{"compound": "BaMgPH", "space_group": "P6₃mc, No. 186", "system": "under biaxial strain of -3% in the (0001) plane", "method": "PET-OMAD-S+D3(BJ) (machine-learned potential)", "strain energy [meV/atom]": 14.07, "average in-plane stress (tensile positive) [GPa]": -3.675}
{"compound": "Rh₃Cu₆InSn₂", "space_group": "C2/m, No. 12", "system": "+1.5% shear deformation between [010] and [100]", "method": "optB86b-vdW", "DOS near EF (about ±0.4 eV) [states/eV per atom]": 0.380}
{"compound": "SnPbHgO₂Cl₂", "space_group": "Cm, No. 8", "method": "DFT (PBEsol)", "min. optical phonon freq. at Γ (imag. as negative) [cm-1]": 48.99, "ε∞ (isotropic average)": 5.648, "mean long-wavelength refractive index": 2.377}
{"compound": "ScTiIrGa", "space_group": "P4mm, No. 99", "method": "hybrid DFT (HSE06)", "min. optical phonon freq. at Γ (imag. as negative) [cm-1]": 98.14}
{"compound": "AuCu4In", "space_group": "F-43m", "method": "DFT (PBEsol)", "formation energy from the elements [eV/atom]": -0.03}
{"compound": "Sc6Lu2InS3", "space_group": "C2/m", "method": "MACE-MPA-0 (machine-learned potential)", "VRH shear modulus G [GPa]": 25.70, "Hill-averaged Young's modulus [GPa]": 67.72, "Poisson's ratio νH in the Hill approximation": 0.317, "longitudinal wave velocity of the polycrystalline aggregate [km s⁻¹]": 4.306, "polycrystalline transverse sound velocity [km s⁻¹]": 2.228, "θD from elastic constants [K]": 264.2}
{"compound": "TlCu3O2", "space_group": "P-3m1", "method": "TASK", "electron effective mass [m₀]": 0.58}
{"compound": "half-Heusler TaRhSn", "method": "hybrid DFT (HSE06)", "min. optical phonon freq. at Γ (imag. as negative) [cm-1]": 165.8}
{"compound": "Mg₂Zn₄S₃Se₃", "space_group": "P2/m, No. 10", "method": "DFT (r2SCAN)", "mean bond length between the Zn site and its 6 nearest neighbours [Å]": 2.622}
{"compound": "Na₂SrAsF", "space_group": "P4/mmm, No. 123", "method": "hybrid DFT (HSE06)", "calculated lowest direct band-gap energy E_dir [eV]": 1.325}
{"compound": "Lu2AlSi2", "space_group": "Immm", "measured": "volume 19.07 Å³/atom (diffraction)", "method": "HSEsol", "V/N [Å3/atom]": 18.7}
{"compound": "n = 3 Ruddlesden–Popper Sr₄Ti₃O₁₀", "system": "under biaxial strain of -1% in the (001) plane", "measured": "unstrained Sr4Ti3O10 (I4/mmm): electronic permittivity 4.7 (powder, infrared reflectivity fit)", "method": "DFT (r2SCAN)", "min. optical phonon freq. at Γ (imag. as negative) [cm-1]": 76.95, "ε∞ (isotropic average)": 5.097, "mean long-wavelength refractive index": 2.258, "birefringence Δn (ne − no)": -0.051}